Calculated properties

Q: What does r2SCAN give for UNb2O7 in Cmcm, No. 63?
A: The mean atomic volume is 13 Å³ per atom.
When UNb2O7 (Cmcm) is measured, the volume is 12.96 Å³/atom (diffraction).

Q: What does r2SCAN give for SrTiF6 in R-3m, No. 166?
A: The mean atomic volume is 13 Å³ per atom.

Task: estimate the r2SCAN result for SrCu2GeSe4 in Ama2, No. 40.
Answer: mean atomic volume 24 Å³ per atom

Q: What does r2SCAN+U give for Cu3MnO4 in P4_2/mmc, No. 131?
A: The mean atomic volume is 11 Å³ per atom.

Q: What does r2SCAN give for Pt3Ga in I4/mcm, No. 140?
A: The mean atomic volume is 15 Å³ per atom.
As measured, Pt3Ga (P4/mbm) has a volume of 14.76 Å³/atom (diffraction).

Task: estimate the r2SCAN result for CaB2O4 in Ama2, No. 40.
Answer: mean atomic volume 9 Å³ per atom
Experimentally, CaB2O4 (Pccn) has a volume of 10.35 Å³/atom (diffraction).

Task: estimate the r2SCAN+rVV10 result for KLi3Br4 in Pmn2_1, No. 31.
Answer: mean atomic volume 28 Å³ per atom

Task: estimate the r2SCAN result for KCr2O3 in R-3m, No. 166.
Answer: mean atomic volume 12 Å³ per atom

Task: estimate the r2SCAN result for NbNi2Be in R-3m, No. 166.
Answer: mean atomic volume 12 Å³ per atom

Q: What does r2SCAN give for BaMg2Ga2N4 in P4/m, No. 83?
A: The mean atomic volume is 13 Å³ per atom.

Task: estimate the r2SCAN+rVV10 result for MgZnTe2 in I-42d, No. 122.
Answer: mean atomic volume 31 Å³ per atom

Q: What does r2SCAN give for Li2O2 in P-62m, No. 189?
A: The mean atomic volume is 8 Å³ per atom.
In experiments on Li2O2 (P63/mmc), the volume is 8.37 Å³/atom (diffraction).

Task: estimate the r2SCAN result for V5Co4Ge4 in P-43m, No. 215.
Answer: mean atomic volume 13 Å³ per atom

Task: estimate the r2SCAN result for CoNiH2 in R-3m, No. 166.
Answer: mean atomic volume 6 Å³ per atom

Q: What does r2SCAN give for CoPd2 in Immm?
A: The mean atomic volume is 14 Å³ per atom.

Task: estimate the r2SCAN result for Ba3In2Sn2 in Immm, No. 71.
Answer: mean atomic volume 38 Å³ per atom

Task: estimate the r2SCAN result for TiGa in I4_1/amd, No. 141.
Answer: mean atomic volume 16 Å³ per atom

Task: estimate the r2SCAN result for Ni3RhGa4 in R3.
Answer: mean atomic volume 13 Å³ per atom

Q: What does r2SCAN+U give for Mg2CrRuO6 in R3, No. 146?
A: The mean atomic volume is 10 Å³ per atom.

Q: What does r2SCAN give for MgCdSiS4 in I-4?
A: The mean atomic volume is 23 Å³ per atom.

Q: What does r2SCAN+rVV10 give for FeN3O3Cl in P6_3mc, No. 186?
A: The mean atomic volume is 16 Å³ per atom.

Task: estimate the HSE06 result for InAl3P4 in Pm, No. 6.
Answer: mean atomic volume 22 Å³ per atom

Task: estimate the PBE result for Rh3CdB in Pm-3m, No. 221.
Answer: mean atomic volume 14 Å³ per atom

Q: What does r2SCAN give for LiSiON in Iba2?
A: The mean atomic volume is 10 Å³ per atom.

Task: estimate the r2SCAN+D4 result for NH2TeF5 in P2_1, No. 4.
Answer: mean atomic volume 12 Å³ per atom
As measured, NH2TeF5 (P21) has a volume of 12.69 Å³/atom (160 K, diffraction).

Task: estimate the r2SCAN result for RhO2H in Pnnm (no spin).
Answer: mean atomic volume 8 Å³ per atom

Task: estimate the r2SCAN+D4 result for S2I6O7Cl4 in P1.
Answer: mean atomic volume 28 Å³ per atom

Task: estimate the r2SCAN+rVV10 result for ZrNiCuAl in F-43m, No. 216.
Answer: mean atomic volume 14 Å³ per atom

Q: What does r2SCAN give for Cs2LiCoCl6 in P-3m1, No. 164?
A: The mean atomic volume is 27 Å³ per atom.

Task: estimate the PBEsol result for Ra2AcBiO6 in R-3.
Answer: mean atomic volume 18 Å³ per atom

Q: What does r2SCAN give for KCa2CuO2Cl3 in P4/nmm, No. 129?
A: The mean atomic volume is 20 Å³ per atom.

Q: What does r2SCAN give for Li2EuNb2O7 in I4/mmm, No. 139?
A: The mean atomic volume is 12 Å³ per atom.